GaV4S8 in F-43m | AM05 | cell volume per atom: 16.6 Å3/atom [expt.: volume = 17.34 Å³/atom (diffraction)]
cesium hexaiodotellurate in Fm-3m, lattice parameters and atomic positions from r2SCAN+rVV10 | CAM-B3LYP | calculated smallest direct gap: 4.29 eV
rhombohedral Sb2Te3 in R-3m, on the r2SCAN+rVV10 structure | r2SCANh | calculated smallest direct gap: 0.57 eV
samarium scandium oxide in Pnma | revTPSS | polycrystalline shear modulus G: 85.6 GPa | Young's modulus (isotropic average): 220 GPa | polycrystalline Poisson's ratio ν: 0.285 | elastic stiffness c11: 299 GPa | elastic stiffness c12: 116 GPa | elastic stiffness c13: 129 GPa
orthorhombic LaGaO3 in Pnma, on the r2SCAN structure | CAM-B3LYP | calculated electronic band gap: 8.59 eV [expt.: band gap = 4.4 eV (orthorhombic perovskite)]
1T-tin(IV) selenide | PBE | cell volume per atom: 30.4 Å3/atom [expt.: volume = 25.74 Å³/atom (diffraction)]
ErPt2 in Fd-3m | AM05 | cell volume per atom: 17.9 Å3/atom [expt.: volume = 18.11 Å³/atom (diffraction)]
stibnite-type bismuth trisulfide | r2SCAN0 | lattice parameter a: 11.649 Å | unit-cell edge length b: 3.973 Å | cell length c: 11.228 Å [expt.: a = 11.269, b = 3.972, c = 11.129 Å (diffraction, on the paper's own axes)]
Ba2CuO6Te in C2/m | PBE (remark: it relaxed far from the starting structure) | highest phonon frequency as q → 0 including the nonanalytic term: 638 cm⁻¹
As2Na2OTi2 in I4/mmm | r2SCAN+rVV10 | longitudinal acoustic velocity (v_L): 5.54 km s⁻¹ | transverse speed of sound: 3.19 km s⁻¹ | θ_Debye: 394 K
demicheleite-(Br) (BiSBr) in Pnma | rev-vdW-DF2 | lattice parameter a: 8.224 Å | unit-cell edge length b: 4.070 Å | cell length c: 9.838 Å [expt.: a = 8.155, b = 4.064, c = 9.86 Å (powder X-ray diffraction, on the paper's own axes)]
MgAgAs-type ErPdSb | PBE0 | lattice parameter a: 6.512 Å [expt.: a = 6.472 Å (single crystal, single-crystal X-ray diffraction)]
C14 Laves phase Fe2Ta | r2SCAN+rVV10 | E_coh: 6.15 eV atom⁻¹
2H-tungsten(IV) selenide in P6_3/mmc | PBE0 (remark: the highest of several in any direction) | wavenumber of the LO mode at the zone centre: 321 cm⁻¹
Co2Sc in Fd-3m | PBEsol | cell volume per atom: 12.8 Å3/atom [expt.: volume = 13.63 Å³/atom (diffraction)]
RbInS2 in C2/c, on the r2SCAN+rVV10 structure | CAM-B3LYP | calculated smallest direct gap: 5.95 eV